Q: What does r2SCAN+rVV10 give for Mn3CoP3 [C2/m]?
A: The cell volume per atom is 12.6 Å³ per atom.

Task: estimate the r2SCAN+U+rVV10 result for Cr(BF₄)₂ [P4₂/m, No. 84].
Answer: cell volume per atom 11.7 Å³ per atom

Task: estimate the r2SCAN+U result for CsTiO₂ [I4̄2d, No. 122].
Answer: cell volume per atom 19.1 Å³ per atom

Q: What does r2SCAN meta-GGA give for Cu2SiO4 [I41/a]?
A: The cell volume per atom is 11.1 Å³ per atom.

Q: What does r2SCAN meta-GGA give for Mg₃CdPb₂ [P4̄m2, No. 115]?
A: The cell volume per atom is 26.9 Å³ per atom.

Task: estimate the r2SCAN meta-GGA result for Cu₂HfO₃ [P1̄, No. 2].
Answer: cell volume per atom 12.0 Å³ per atom

Q: What does r2SCAN meta-GGA give for Ge2IrO6 [P-3m1]?
A: The cell volume per atom is 11.6 Å³ per atom.

Task: estimate the r2SCAN meta-GGA result for GaAl₃O₆ [P1̄, No. 2].
Answer: cell volume per atom 9.6 Å³ per atom

Task: estimate the r2SCAN meta-GGA result for Al₂SbAs [I4̄2d, No. 122].
Answer: cell volume per atom 26.0 Å³ per atom

Q: What does r2SCAN meta-GGA give for La₂GdO₄ [P6₃/mmc, No. 194]?
A: The cell volume per atom is 17.8 Å³ per atom.

Task: estimate the r2SCAN+rVV10 result for GaSnO₂ [Pna2₁, No. 33].
Answer: cell volume per atom 15.4 Å³ per atom

Q: What does r2SCAN+rVV10 give for RhSb [Pnma]?
A: The cell volume per atom is 18.4 Å³ per atom.
In experiments on it, the volume is 18.26 Å³/atom (diffraction).

Task: estimate the r2SCAN meta-GGA result for Cu2RhTiO6 [Cccm].
Answer: cell volume per atom 10.4 Å³ per atom

Q: What does r2SCAN meta-GGA give for RbN [C2/m]?
A: The cell volume per atom is 25.5 Å³ per atom.

Task: estimate the r2SCANh result for Sb₂O₅ (antimony(V) oxide) [C2/c, No. 15].
Answer: cell volume per atom 11.4 Å³ per atom
Measurements on Sb2O5 (C2/c) find a volume of 11.37 Å³/atom (diffraction).

Task: estimate the r2SCAN+U result for CoB₂O₄ (cobalt metaborate) [Cc, No. 9].
Answer: cell volume per atom 8.4 Å³ per atom

Task: estimate the r2SCAN+U result for DyNiPtO₄ [C2, No. 5].
Answer: cell volume per atom 11.2 Å³ per atom

Q: What does r2SCAN meta-GGA give for TaO₂F (tantalum dioxyfluoride) [P3₁21, No. 152]?
A: The cell volume per atom is 15.0 Å³ per atom.

Task: estimate the r2SCAN+rVV10 result for SnWO₅ [P1̄, No. 2].
Answer: cell volume per atom 12.1 Å³ per atom

Q: What does r2SCAN+U give for La2FeVO6 [C2/m]?
A: The cell volume per atom is 12.2 Å³ per atom.

Q: What does r2SCAN+D4 give for TeO2 [P21/m]?
A: The cell volume per atom is 15.7 Å³ per atom.
Experimentally, TeO2 (P41212) has a volume of 14.70 Å³/atom (diffraction).

Q: What does r2SCAN0 give for NaLiTi₂H₂F₁₂ [P1, No. 1]?
A: The cell volume per atom is 12.9 Å³ per atom.

Task: estimate the r2SCAN meta-GGA result for Li₂B₄O₇ (LTB) [I4₁cd, No. 110].
Answer: cell volume per atom 9.0 Å³ per atom
As measured, it has a volume of 8.89 Å³/atom (diffraction).

Q: What does r2SCAN meta-GGA give for Ti₈Si [Fmmm, No. 69]?
A: The cell volume per atom is 16.9 Å³ per atom.